Simulation summary

| crystal | symmetry | case | expt. | method | remark | total (electronic + ionic) dielectric constant |
|---|---|---|---|---|---|---|
| TiGeO4 | I-4m2 | 1 + 1 superlattice | - | PBEsol | - | 17 |
| PbFCl-type BaFBr | - | - | - | PBEsol | - | 9 |
| ordered WS1.5Se0.5 | P3m1 | - | - | PBE+D3(BJ) | - | 12 |
| ordered CsNaTe0.5S0.5 | P4mm | 1 + 1 superlattice | - | PBE | - | 11 |
| ordered AlSb0.5As0.5 | Pmn21 | 2 + 2 superlattice | - | PBE | doubtful | 13 |
| ordered K0.5Na0.5Ta0.5Nb0.5O3 | R3 | 1 + 1 superlattice | - | PBE | - | 79 |
| NaAgCl2 | P4/mmm | 1 + 1 superlattice | - | PBEsol | - | 9 |
| Ba2F2IBr | P4mm | 1 + 1 superlattice | - | r²SCAN | - | 9 |
| ordered Hf0.5Zr0.5O2 | I-4m2 | 1 + 1 superlattice | Hf0.5Zr0.5O2 (ferroelectric orthorhombic, Pca21): static permittivity = 40 (film, 10 nm, C-V measurement) | PBE | - | 15 |